DFT results

r2SCAN gives Ga4Al4Ti4CdLi3 in Fmm2 a formation energy of -0.33 eV atom⁻¹.
PBEsol gives Tl3Rb6As2P in C2 a formation energy of -0.24 eV atom⁻¹.
SG4 predicts that IrSr3N3 in P63/m (remark: doubtful: it includes the strain energy of another functional's geometry) has a formation energy of -0.48 eV atom⁻¹.
r2SCAN gives Fe2NbBa3O9 in P-3m1 (remark: doubtful) a formation energy of -2.63 eV atom⁻¹.
PBEsol predicts that Al4AgNi7Ti4 in P-43m has a formation energy of -0.55 eV atom⁻¹.
HSE06 gives AgLiSrO2 in P-4m2 a formation energy of -1.60 eV atom⁻¹.
PBEsol gives L12 SnPt3 a formation energy of -0.40 eV atom⁻¹. In experiments on it, the formation enthalpy is -200 kJ/mol (give or take 0.022, at 298 K, by direct calorimetry).
optB88-vdW gives In8Ag3Au in Pm-3m (remark: doubtful: it includes the strain energy of another functional's geometry) a formation energy of -0.04 eV atom⁻¹.
r2SCAN predicts that chalcopyrite cadmium germanium arsenide has a formation energy of -0.15 eV atom⁻¹. As measured, it has a formation enthalpy of -64.8 kJ/mol.
N12 gives YAlCO in R-3m (remark: doubtful: it includes the strain energy of another functional's geometry) a formation energy of -1.57 eV atom⁻¹.
SevenNet-l3i5 (machine-learned potential) predicts that CsMnBr3 in P63/mmc (remark: not the ground state) has a formation energy of -1.35 eV atom⁻¹.
PBEsol predicts that Ge5Si in C2/m has a formation energy of 0.01 eV atom⁻¹.
LDA predicts that ScYRb2S4 in P-3m1 (remark: doubtful: it includes the strain energy of another functional's geometry) has a formation energy of -1.94 eV atom⁻¹.
BEEF-vdW gives Mn3GeC in I4/mcm (remark: doubtful: it includes the strain energy of another functional's geometry) a formation energy of -0.08 eV atom⁻¹.
PET-OMat-S (machine-learned potential) gives AuPdPt2Mg4 in R-3m a formation energy of -0.75 eV atom⁻¹.
PET-OMat-S (machine-learned potential) predicts that a two-dimensional structure of PtHfSe2Te2 in Cm (1L) (remark: doubtful: it includes the strain energy of another functional's geometry) has a formation energy of -0.72 eV atom⁻¹.
PET-OMat-S (machine-learned potential) gives Hf4GeC2P in P-6m2 a formation energy of -1.01 eV atom⁻¹.
HSE06 gives GaHg2AgS4 in I-42m a formation energy of -0.42 eV atom⁻¹.
MACE-MPA-0 (machine-learned potential) predicts that HfTaN in P4/nmm has a formation energy of -1.17 eV atom⁻¹.
r2SCAN predicts that PdPb3O4 in I4/mmm has a formation energy of -0.89 eV atom⁻¹.
PET-OMat-S (machine-learned potential) gives Fe5Ta4Sc in P4/mmm a formation energy of -0.19 eV atom⁻¹.
mBEEF gives a sheet of Hf3Ti2S4Se6 in Cm (1 layer) (remark: doubtful: it includes the strain energy of another functional's geometry) a formation energy of -1.40 eV atom⁻¹.
HSE06+D3(BJ) gives ordered HfS0.75SeTe0.25 in P3m1 a formation energy of -1.59 eV atom⁻¹.
PBEsol predicts that Sc12SbAsSe10 in C2/m has a formation energy of -1.60 eV atom⁻¹.